First-principles data

SrTiO3 (strontium titanate) (space group R-3, #148) | r²SCAN | ratio of bulk modulus to shear modulus 2.38 | compressional wave velocity 6.62 km/s | sound velocity v_T (shear mode) 3.43 km/s | average sound velocity 3.84 km/s | characteristic Debye temperature Θ 483 K | minimum lattice thermal conductivity 1.3 W m⁻¹ K⁻¹; vs measured: SrTiO3 (Pm-3m): Debye temperature = 515 K (from heat capacity below 9 K, on a single crystal); SrTiO3 (perovskite structure, Pm-3m): longitudinal speed of sound = 8.03 km/s (polycrystal); SrTiO3 (perovskite, Pm-3m): transverse speed of sound = 4.77 km/s (isotropic aggregate value)
InAtBr2 (space group C2/m) | r2SCAN shifted to the HSE06 gap + spin-orbit coupling | refractive index at 589 nm in a direction 34° from the a axis 2.29 | refractive index along the b axis at 589 nm 2.55 | refractive index at 48° from [001] at a wavelength of 589 nm 2.89
CaZnSi (space group P63/mmc, #194) | HSE | calculated E_g 0.0 eV
Ba2Zn6Sn3 (space group P-62m) | r²SCAN | Sn-site V_zz -5.52 ×10²¹ V/m² | (V_xx − V_yy)/V_zz at the Sn site 0.51
LaRuIrGa2 (space group I-4m2) | r²SCAN | unscreened intraband plasma energy 2.54 eV | energy of the lowest-lying plasmon 13.79 eV | solar-weighted absorptance of an optically thick sample 43 % | visible light transmission (VLT) through a 10 nm film 25 % | width of the photon-energy range with hyperbolic dispersion 0.00 eV | average interband contribution to Im(ε) in the 800–2500 nm range 41
Na2AcIrO6 (space group P21/c, #14) | r²SCAN | magnetic moment per atom 0.0 Bohr magnetons per atom
Ca3EuN2I2 (space group P3m1, #156) | r2SCAN shifted to the HSE06 gap | n_o(589 nm) 2.41 | refractive index at 589 nm for light polarized along c 2.47
Pd6AgAu (space group C2/m, #12) | r²SCAN | V/N 16 Å³ per atom